Computed values

Q: What does MACE-MPA-0 (machine-learned potential) give for In3Cu5O4 [C2/m] (at 5 GPa)?
A: The volume per atom is 15 Å^3/atom.

Experimentally, Bi4Ti3O12 (Fmmm) has a volume of 12.97 Å³/atom (diffraction).
Q: What does SevenNet-l3i5 (machine-learned potential) give for BIT (Bi4Ti3O12) [C2/m, monoclinic]?
A: The volume per atom is 13 Å^3/atom.

Q: What does PET-OMAD-S+D3(BJ) (machine-learned potential) give for ordered Cd0.75Zn0.25Se [P3m1, trigonal]?
A: The volume per atom is 26 Å^3/atom.

Q: What does GGA-PBEsol give for ordered In0.5Ga0.5Sb [Ima2, orthorhombic]?
A: The volume per atom is 31 Å^3/atom.

Task: estimate the r²SCAN+rVV10 result for TiPtS4 [P2/m, monoclinic].
Answer: volume per atom 19 Å^3/atom

Task: estimate the LDA result for SnPbSeTe [P4/mmm, tetragonal] (+3% uniaxial strain along [001]).
Answer: volume per atom 30 Å^3/atom

Task: estimate the optB88-vdW result for PtTeSe [P3m1].
Answer: volume per atom 24 Å^3/atom

Task: estimate the MACE-MPA-0+D3(BJ) (machine-learned potential) result for La2ZnSnO6 [P4/mmm, tetragonal].
Answer: volume per atom 13 Å^3/atom

In experiments on RuP2 (Pnnm), the volume is 14.42 Å³/atom (diffraction).
Task: estimate the PET-MAD-S 1.6+D3(BJ) (machine-learned potential) result for marcasite-type RuP2 [Pnnm].
Answer: volume per atom 14 Å^3/atom

Q: What does PET-OMat-S (machine-learned potential) give for Ce3HfO8 [P4/mmm]?
A: The volume per atom is 13 Å^3/atom.

Experiment gives unstrained Ag3AsSe3 (R3c) a volume of 23.06 Å³/atom (diffraction).
Task: estimate the GGA-PBEsol result for Ag3AsSe3 [R3c, rhombohedral] (+1.5% biaxial strain in the (0001) plane).
Answer: volume per atom 22 Å^3/atom

Q: What does rigid-ion Morse (force field) give for Ba2SnTiO6 [Amm2, orthorhombic] (+1.5% uniaxial strain along [001]) (remark: doubtful)?
A: The volume per atom is 14 Å^3/atom.

Task: estimate the PBE+D3(BJ) result for ordered Ge0.5Sn0.5O [P4mm, tetragonal] (at 2 GPa).
Answer: volume per atom 15 Å^3/atom

Q: What does GGA-PBE give for InAuSb2 [P3m1]?
A: The volume per atom is 33 Å^3/atom.

Q: What does GGA-PBE give for Hf3MoN2 [Amm2, orthorhombic] (+1.2% uniaxial strain along [001])?
A: The volume per atom is 15 Å^3/atom.

Q: What does PET-OMAD-S (machine-learned potential) give for HfZrNbN3 [Imm2] (+1.6% biaxial strain in the (001) plane)?
A: The volume per atom is 11 Å^3/atom.

When CaSnO3 (R-3) is measured, the volume is 13.29 Å³/atom (diffraction).
Q: What does rigid-ion Morse (force field) give for ilmenite-type calcium metastannate?
A: The volume per atom is 13 Å^3/atom.

In the lab, SnO2 (P42/mnm) shows a volume of 11.91 Å³/atom (diffraction).
Q: What does GGA-PBE give for α-PbO2-type tin(IV) oxide [Pbcn, orthorhombic]?
A: The volume per atom is 12 Å^3/atom.

Task: estimate the revTPSS result for D023 hafnium trialuminide.
Answer: volume per atom 17 Å^3/atom

Measurements on ZnGeN2 (Pna21) find a volume of 11.40 Å³/atom (diffraction).
Task: estimate the PBE+D3(BJ) result for zinc germanium dinitride (ZnGeN2) [R3m, rhombohedral].
Answer: volume per atom 12 Å^3/atom

Task: estimate the GGA-PBE result for Fe9Pt2Pd [P4/mmm].
Answer: volume per atom 13 Å^3/atom

When ZrSiS (P4/nmm) is measured, the volume is 16.86 Å³/atom (diffraction).
Task: estimate the MACE-MPA-0 (machine-learned potential) result for zirconium silicon sulfide (ZrSiS) [P4/nmm, tetragonal].
Answer: volume per atom 17 Å^3/atom

Q: What does GGA-PBEsol give for ordered Na0.5Li0.5TaSe3 [Cmmm, orthorhombic]?
A: The volume per atom is 23 Å^3/atom.

Q: What does WC give for Nb3Mo2CN4 [Amm2] (+0.75% biaxial strain in the (001) plane)?
A: The volume per atom is 11 Å^3/atom.